Ti2OF5 in No. 44; r²SCAN; a-axis lattice constant 5.518 Å; lattice parameter b 7.602 Å; unit-cell parameter c 5.517 Å; theoretical density 2.967 g/cc; mean nearest-neighbour distance 1.901 Å
CaTiMnP2 in No. 119; PET-OMat-S (machine-learned potential) (remark: doubtful: it relaxed to a cell whose proportions differ from the given one's by over 8%); elastic constant C44 37.73 GPa; VRH Poisson's ratio 0.252; aggregate compressional wave velocity VP 5.310 km s⁻¹; vt (polycrystal) 3.056 km s⁻¹; Debye temperature ΘD from the average sound velocity 388.9 K
Ca3AlNSb2 in Immm; M06-SX; calculated band gap Eg 0.00 eV
8H-SiC, (11-20) biaxial strain, ε = -0.8%; HSE06; strain perpendicular to the (11-20) plane 0.278 %
InGa2AlSb4 in No. 82; PBEsol; mean atomic volume 30.2 Å^3/atom
NbC in Immm; HISS; calculated band gap Eg 0.00 eV; vs experiment: NbC (Fm-3m): band gap = 0 eV (a metal, no gap)
Sr2NbN3 in C2/c, +1% biaxial strain in the (001) plane; M08-HX (remark: doubtful: the step to a band edge, which was taken from another method's bands, may not hold here); calculated band gap Eg 5.71 eV
SnPb2STe2 in No. 12, ordered variant in C2/m; r²SCAN; energy difference ΔE with respect to the Imm2 ordered configuration 0.676 meV atom⁻¹
W2Pb2S5Se3 in No. 156, at 1 GPa; r2SCAN+rVV10; relative change in volume ΔV/V0 -2.687 %
Ga3Al2AsNP3 in No. 20, (001) biaxial strain, ε = +1.5%; r²SCAN; mean atomic volume 18.7 Å^3/atom
CoAgAu5 in No. 160; PBEsol; formation energy per atom 0.09 eV atom⁻¹
HfTa2Pt2S10 in No. 12; LDA; N(E) within ~0.4 eV of EF 0.267 states/eV per atom
Mn2C in Pnnm, +1.6% uniaxial strain along [010]; PBEsol; net magnetic moment μ 1.03 μ_B/atom
Ba6MoWO12 in No. 148; HSE06; mean atomic volume 18.3 Å^3/atom
Sr2PbO4 in Cmce; TM (remark: doubtful); hole effective mass (harmonic mean over directions) 0.767 m_0
MoCl6 in No. 162, at 2 GPa; mBJ; electron effective mass m* 1.31 m_0